Formula  Space group  Method  Volume per atom [Å3/atom]  measured
Sn4ZnCu3Lu4  P-43m, #215  r2SCAN meta-GGA  22  -
Th2CH2  P-3m1, #164  r2SCAN+D4  16  -
Cs4Pd  Im-3m  r2SCAN+rVV10  64  -
Li3N  Fm-3m  r2SCAN meta-GGA  8  Li3N (P6/mmm): volume = 11.36 Å³/atom (diffraction)
Ga2Fe9Ge3Te8  P-6m2, #187  r2SCAN meta-GGA  22  -
Y2SnTe4  R-3m  r2SCAN+rVV10  34  -
PaTe5  Cmcm, #63  rev-vdW-DF2  36  -
silver metasilicate  Pca21, #29  r2SCAN+rVV10  13  Ag2SiO3 (P212121): volume = 13.35 Å³/atom (diffraction)
AlGaBiYO6  P21, #4  r2SCAN meta-GGA  11  -
Cu7S3Cl4  R3  r2SCAN meta-GGA  19  -
Cd2TeO5  Cmcm, #63  r2SCAN meta-GGA  14  -
CoMg6O8  Fm-3m, #225  r2SCAN+U  10  -
Zr2NbBeB5  Amm2  r2SCAN meta-GGA  10  -
ZnGa2Te4  I-42m  HSE06 hybrid DFT  31  -
ErFe2Ge2C  P4/mmm  r2SCAN meta-GGA  14  -
V2IrCrCa4O12  P-1, #2  r2SCAN+U  11  -
barium iodate  Cc, #9  r2SCAN+rVV10  17  -
MoZrC2  P63/mmc, #194  r2SCAN meta-GGA  11  -
SnIn2Cd2Hg2Cu2S9  P1, #1  r2SCAN+rVV10  23  -
Po2Te3  R-3m, #166  r2SCAN+rVV10  34  -
Mn2Np  Fd-3m, #227  r2SCAN meta-GGA  17  volume = 15.75 Å³/atom (diffraction)
ZnCdSeS  P3m1, #156  r2SCAN+rVV10  24  -
Hf2Te  Pnma, #62  r2SCAN meta-GGA  22  -
kagome Sn2Fe3  -  r2SCAN meta-GGA  16  -